Simulation summary

GW (G0W0 from PBE) gives trigonal SbGaN2 [P3m1, #156] a theoretical lowest direct bandgap of 1.069 eV. r2SCAN gives Zr2CSi [Pmmn] (at 1.5 GPa) a unit cell dimension a of 3.319 Å, a length of lattice vector b of 5.147 Å, a unit-cell parameter c of 7.547 Å, a ρ_calc of 5.732 g/cc, an average nearest-neighbour interatomic distance of 2.377 Å and a shortest C–neighbor distance in the first coordination shell of 2.294 Å. PBEsol gives orthorhombic Ta2IrCo5 [Amm2, #38] an enthalpy of formation of -0.3 eV per atom. rigid-ion Morse (force field) predicts that orthorhombic ordered Ba1.5Sr0.5ZrO4 [Amm2, #38] (uniaxial strain ε = -1.5% along [001]) has a V/N of 17 Å³/atom. Experimentally, unstrained SiS2 (I-42d) has a volume of 21.34 Å³/atom (diffraction). LDA predicts that HP3-SiS2 ((001) in-plane biaxial strain of +1.5%) has a V/N of 21 Å³/atom. PBEsol gives orthorhombic ReSnS2Te2 [Imm2, #44] ((100) in-plane biaxial strain of +1%) a V/N of 28 Å³/atom. PET-OMat-S (machine-learned potential) gives trigonal CuCo [P-3m1, #164] a K_0 of 165 GPa. As measured, HfRh3 (Pm-3m) has a volume of 14.96 Å³/atom (diffraction). PBE predicts that HfRh3 [Pm-3m] has a V/N of 15 Å³/atom. PBEsol0 gives trigonal ordered Cd0.25Hg0.25Zn0.5S [P3m1, #156] ((0001) in-plane biaxial strain of +2.4%) a theoretical energy gap of 2.2 eV. r2SCAN gives tetragonal ordered Sr0.5Ca0.5HfO3 [I-42m, #121] ((001) in-plane biaxial strain of -3.6%) a V/N of 13 Å³/atom. PBEsol predicts that monoclinic ordered Mg0.5Zn0.5O [Cm, #8] has a V/N of 12 Å³/atom. PBEsol predicts that monoclinic ordered ScIn0.5Ga0.5S3 [Cm, #8] has an enthalpy of formation of -1.2 eV per atom. Experiment gives unstrained YC2 (I4/mmm) a volume of 13.95 Å³/atom (diffraction). PBE gives CaC2-type YC2 ((100) in-plane biaxial strain of +1%) a V/N of 14 Å³/atom. LDA gives monoclinic Pb2CGe [Cm, #8] ((100) in-plane biaxial strain of -3%) (remark: doubtful) an electronic DOS in a window of about ±0.4 eV centered on the Fermi energy of 0.312 states/eV per atom. PBE predicts that trigonal LaCeCu2Sn2 [P-3m1, #164] ((11-20) in-plane biaxial strain of -1.5%) (remark: doubtful) has an electronic DOS in a window of about ±0.2 eV centered on the Fermi energy of 1.489 states/eV per atom and a spin polarization near the Fermi level of 77.36 %. PBE gives SnGe [Fmmm] a longest Sn bond length in the first coordination shell of 3.295 Å. PBEsol gives orthorhombic Ti3Nb2N5 [Immm, #71] ((001) in-plane biaxial strain of +2%) (remark: doubtful) a ΔE vs. the undeformed cell of 13.22 meV/atom. SCAN gives trigonal TaReSe4 [P-3m1, #164] (at p = 6 GPa) an electronic DOS in a window of about ±0.4 eV centered on the Fermi energy of 0.679 states/eV per atom. PBEsol predicts that orthorhombic ordered Hf0.75Zr0.25S2 [Pmm2, #25] has a V/N of 20 Å³/atom. In the lab, unstrained MgO (Fm-3m) shows a volume of 9.34 Å³/atom (296 K, diffraction). LDA gives MgO [Fm-3m] (+2.4% biaxial strain in the (001) plane) a V/N of 9 Å³/atom. Experimentally, unstrained Mo2B (I4/mcm) has a volume of 12.15 Å³/atom (diffraction). r2SCAN gives CuAl2-type Mo2B ((001) in-plane biaxial strain of +1%) a V/N of 12 Å³/atom. PBEsol predicts that AgCoAl [I4mm] (+3% biaxial strain in the (001) plane) has a V/N of 14 Å³/atom. PBEsol gives hexagonal CsW3O9 [P6/mmm, #191] (uniaxial ε_[0001] = +1%, ε_⊥ = 0) a theoretical energy gap of 0.0 eV. PET-MAD-S 1.6 (machine-learned potential) gives trigonal ordered Sn0.25Si0.75 [P3m1, #156] a V/N of 24 Å³/atom. PBEsol predicts that hexagonal ordered Ta0.5Nb0.5C [P-6m2, #187] has a ρ_calc of 9.617 g/cc, an average nearest-neighbour interatomic distance of 2.121 Å, a unit cell dimension a of 3.674 Å, a unit-cell parameter c of 4.401 Å and an average of the 4 shortest interatomic distances from the Nb site of 2.141 Å. PBE predicts that B2 LuAu [Pm-3m] (-1% biaxial strain in the (111) plane) has an electronic DOS in a window of about ±0.2 eV centered on the Fermi energy of 0.488 states/eV per atom, a mean Fermi velocity ⟨v_F⟩ of 7.221 10⁵ m/s, a ΔE vs. the undeformed cell of 2.077 meV/atom and an average in-plane stress (tensile positive) of -1.495 GPa. PBE+D3(BJ) predicts that a sheet of In6WSSe4 (remark: doubtful) has a work function of 5.0 eV. MACE-MPA-0 (machine-learned potential) gives tetragonal ordered Ba0.5Sr0.5GeO3 [P4/mmm, #123] an enthalpy of formation of -2.3 eV per atom. PBE gives cubic ScPdZnAl [F-43m, #216] a V/N of 16 Å³/atom. PBEsol predicts that calcite-type ScBO3 [R-3c] (+3.6% shear strain between [0001] and [1-100]) (remark: doubtful: differences from other cells or methods may come from unequal k-meshes, smearings or other settings) has a static relative permittivity of 15. PBE predicts that HfPdPb [Cmcm] (at 10 GPa) has a ρ_calc of 14.45 g/cc, an average nearest-neighbour interatomic distance of 2.795 Å and an average of the 9 shortest interatomic distances from the Pb site of 2.935 Å. PBE gives tetragonal La2ScFeO6 [P4/mmm, #123] a net magnetic moment μ of 0.2 μ_B/atom.